Q: What does SevenNet-0 (machine-learned potential) give for the Ca-Mg-Bi compound CaMg2Bi2 [P-3m1, no. 164] (uniaxial strain ∥ [11-20]: -3%)?
A: The lowest optical-branch frequency at the BZ center (negative for an imaginary mode) is 50.90 cm⁻¹.

Q: What does PET-OMAD-S (machine-learned potential) give for K2Au2Zr2PN3 [Fmm2, no. 42]?
A: The ΔE_f is -0.55 eV/atom.

Task: estimate the SCAN result for YRuBi [F-43m] (remark: without LO-TO splitting).
Answer: highest phonon wavenumber at q = 0 (without LO–TO splitting) 151 cm⁻¹

Task: estimate the HSE06 hybrid DFT result for Sn5S3Se7 [P3m1, no. 156].
Answer: theoretical E_g 1.21 eV

Task: estimate the r2SCAN meta-GGA result for potassium scandium hafnium oxide (KScHf2O6) [Amm2, no. 38] (at p = 15 GPa).
Answer: average volume per atom 12.5 Å^3/atom

Task: estimate the DFT (PBE) result for HfGeO4 [P-4m2] (at 8 GPa).
Answer: average volume per atom 10.4 Å^3/atom
When HfGeO4 (I41/a) at ambient pressure is measured, the volume is 10.34 Å³/atom (diffraction).

Task: estimate the CHGNet 0.3.0 (machine-learned potential) result for gadolinium copper antimonide (GdCuSb2) [P4/nmm, no. 129] (-1.5% biaxial (100) strain at constant perpendicular cell length).
Answer: strain-induced change in total energy 4.869 meV atom⁻¹ and mean in-plane stress (negative in compression) -2.298 GPa

Task: estimate the GFN1-xTB (tight binding) result for Mo2SSe3 [P3m1] (+4.5% shear strain between [1-100] and [11-20]).
Answer: hole effective mass (harmonic mean over directions) 1.267 m₀, strain-induced change in total energy 6.112 meV atom⁻¹ and shear stress σ_s 2.217 GPa

Task: estimate the DFT-LDA result for KNaHI [P4mm, no. 99] (remark: doubtful).
Answer: hole effective mass (harmonic mean over directions) 1.940 m₀

Task: estimate the MEAM (force field) result for the Fe-Al compound FeAl [Pm-3m, no. 221] (+1% (110) biaxial strain).
Answer: average volume per atom 12.6 Å^3/atom
Measurements on unstrained FeAl (Pm-3m) find a volume of 12.32 Å³/atom (diffraction).

Task: estimate the PBE+D3(BJ) result for WMoSSe3 [Cm, no. 8] (shear strain of +1.8% between the [010] and [100] directions).
Answer: static k value 13.9

Q: What does PET-OMat-S (machine-learned potential) give for the W-Mn-Fe compound W2MnFe [P4/mmm, no. 123]?
A: The ΔE_f is 0.14 eV/atom.

Q: What does r2SCAN meta-GGA give for ε-FeSi [P2_13, no. 198] (uniaxial strain ∥ [111]: +1.6%)?
A: The strain-induced change in total energy is 3.502 meV atom⁻¹ and the σ (uniaxial, tension positive) is 6.617 GPa.

Task: estimate the EAM (force field) result for Ti3W4 [Fmmm] (+1.6% uniaxial strain along [001]).
Answer: average volume per atom 16.7 Å^3/atom

Q: What does BLYP give for a sheet of WMoS4?
A: The electron affinity is 3.71 eV.

Task: estimate the PET-OMAD-S (machine-learned potential) result for a two-dimensional structure of GeBi2Te4.
Answer: ΔE_f -0.17 eV/atom

Q: What does PET-OMAD-S (machine-learned potential) give for 4H-SiC [P63mc] (-3.6% biaxial strain in the (0001) plane)?
A: The strain-induced change in total energy is 51.27 meV atom⁻¹ and the mean in-plane stress (negative in compression) is -23.47 GPa.

Q: What does vdW-DF-cx give for the Co-Ni-Cu-Sn compound CoNiCuSn [P2_1/m, no. 11] (uniaxial strain ∥ [001]: +0.75%)?
A: The theoretical E_g is 0.00 eV.

Q: What does DFT (PBE) give for ScIn3O6 [P-3m1]?
A: The electron effective mass m* is 0.23 m₀.

Q: What does PBE+D3(BJ) give for antifluorite Mg2Ge [Fm-3m, no. 225] (lattice fixed to that of Mg2Si)?
A: The lowest optical-branch frequency at the BZ center (negative for an imaginary mode) is 237.2 cm⁻¹.

Q: What does DFT-LDA give for Cs2ZrBrI5 [I4mm]?
A: The calculated density is 5.140 g/cm^3, the average nearest-neighbour interatomic distance is 3.016 angstrom, the unit-cell parameter a is 7.935 angstrom, the unit-cell edge length c is 10.99 angstrom and the average distance from the Zr site to its 6 nearest neighbors is 2.786 angstrom.

Task: estimate the PBE+D3(BJ) result for ReSSe [P-6m2].
Answer: average volume per atom 17.9 Å^3/atom

Q: What does DFT (PBEsol) give for Cd3HgSTe3 [P3m1, no. 156]?
A: The average volume per atom is 31.9 Å^3/atom.

Task: estimate the AM05 result for the Ru-Co-Cu-Al compound RuCoCuAl3 [Amm2, no. 38].
Answer: net magnetic moment μ 0.05 μ_B/atom

Task: estimate the DFT (PBE) result for WReO6 [P4/mmm] (started as Pmm2).
Answer: DOS near E_F (about ±0.4 eV) 0.167 states/eV per atom and energy relative to the P4/mmm phase 0.00 meV atom⁻¹

Q: What does r2SCAN meta-GGA give for GeSiO4 [I-4, no. 82] (+2.4% (110) biaxial strain)?
A: The electron effective mass m* is 0.54 m₀.

Task: estimate the PW91 result for lead beryllium germanide (PbBe2Ge2) [P4/nmm, no. 129] (uniaxial strain ∥ [100]: +4.5%) (remark: doubtful: the k-mesh, or the interpolation on it, may be too coarse).
Answer: DOS near E_F (about ±0.2 eV) 0.217 states/eV per atom

Task: estimate the DFT (PBE) result for zirconium vanadium platinum silicide (ZrVPt2Si2) [Pmn2_1, no. 31] (spin-unpolarized).
Answer: average volume per atom 15.4 Å^3/atom

Task: estimate the DFT (PBE) result for a two-dimensional structure of bismuth telluride (Bi2Te3).
Answer: electron affinity 4.48 eV

Q: What does DFT (PBEsol) give for VSiC2 [P3m1, no. 156] (+1.6% biaxial (0001) strain at constant perpendicular cell length) (remark: doubtful)?
A: The strain-induced change in total energy is 8.277 meV atom⁻¹.

Q: What does mBJ give for WSiO4 [I-4m2, no. 119] (remark: doubtful)?
A: The electron effective mass m* is 2.17 m₀.

Q: What does PBE0@PBE give for Cd4SeTe3 [P3m1, no. 156] (+2% (0001) biaxial strain)?
A: The theoretical minimum direct energy gap is 1.677 eV.